Computed values

the yttrium hafnium tin nitride YHfSnN3 in #8 was studied in r2SCAN+rVV10, where its E_f equals -1.4 eV/atom.
Within DFT-r2SCAN, the molybdenum phosphide Mo11P in #164 is found to have a total magnetic moment per atom of 0.0 Bohr magnetons per atom.
Within DFT-r2SCAN, Bi3RhZrIr3O14 in #12 is found to have a rigidity modulus of 96 GPa and a Young modulus of 250 GPa.
The (110) surface of Na4CdOF4 in P4/mmm was studied in DFT-r2SCAN, where its surface energy per unit area equals 0.5 J/m².
Within DFT-r2SCAN, Mn2Pd9Cd in P4/mmm is found to have a total magnetic moment per atom of 0.0 Bohr magnetons per atom.
1T-tantalum disulfide (NSP calculation) was studied in r2SCAN+rVV10, where its density ρ equals 6.97 g/cm^3, its cohesion energy equals 6.02 eV/atom and its total density of states (TDOS) at EF equals 0.489 per eV per atom. Experimentally, TaS2 (1s, P-3m1) has a density of 7.1 g/cm³ (pycnometry). Experimentally, TaS2 (phase not stated) has a cohesive energy of 5.87 eV per atom.
Within r2SCAN+rVV10, nickel(II) telluride (NiTe) in #164 is found to have a V/N of 22 Å³/atom. In experiments on NiTe (P63/mmc), the volume is 18.15 Å³/atom (diffraction).
the hafnium boride Hf2B in #194 was studied in DFT-r2SCAN, where its density ρ equals 12.57 g/cm^3, its E_compound − E_competing phases equals 21 meV/atom, its cohesion energy equals 6.82 eV/atom and its total density of states (TDOS) at EF equals 0.44 per eV per atom.